Calculated properties

trigonal ordered Ga0.5Al0.5N in P3m1
functional: GW (G₀W₀@PBE)
theoretical band gap: 4.31 eV

TiSiO4 in Cmmm
functional: PBEsol
theoretical band gap: 1.00 eV

BiAsSe2Te, isolated sheet
functional: PBE+D3(BJ)
theoretical band gap: 0.83 eV

orthorhombic ordered In0.5Ga0.5P0.5As0.5 in Pmm2, (1,1) superlattice
functional: r2SCAN+rVV10
theoretical band gap: 0.76 eV

BiSbTe3, isolated sheet, bilayer, one layer rotated by 180°, Te directly above Te
functional: PBE+D3(BJ)
theoretical band gap: 0.65 eV

Ge4S2TeSe in Pm, 3 + 3 superlattice
functional: r2SCAN0
theoretical band gap: 1.28 eV

tetragonal NbW2CrAsP in P4mm, (1,1) superlattice
functional: PBE
theoretical band gap: 0.00 eV

trigonal ordered Na0.5Li0.5Se in P3m1
functional: PBEsol
theoretical band gap: 0.28 eV

2H-CuGaO2 in P63/mmc
functional: GW (G₀W₀@PBE)
theoretical band gap: 2.11 eV
observed: CuGaO2 (phase not stated): optical gap 3.6 eV (direct absorption edge, at F and L points)

monoclinic ordered Zn0.25Cd0.25Hg0.5S in Pm, (1,1) superlattice
functional: PBE0@PBE
theoretical band gap: 2.03 eV

orthorhombic SrLaPd4Ge4 in Pmmn, (2,2) superlattice
functional: r2SCAN
theoretical band gap: 0.00 eV

rocksalt NaCl
functional: HSE06@PBE
theoretical band gap: 6.48 eV
observed: band gap 8.5 eV (NaCl structure, approximate value)

WSSe in P-6m2
functional: GW (G₀W₀@PBE)
remark: doubtful
theoretical band gap: 1.38 eV
observed: WSSe (P3m1): optical gap 1.84 eV (film, 1 layer, photoluminescence band centre)

ordered In0.5Ga0.5S, isolated sheet, bilayer, 180° twist, S above a hollow site
functional: LDA (VWN)
theoretical band gap: 1.27 eV

GaSbAl2N2As2 in P3m1, 2 + 2 superlattice
functional: PBE
theoretical band gap: 0.00 eV

orthorhombic HfGeSi in F222
functional: PBE
theoretical band gap: 0.00 eV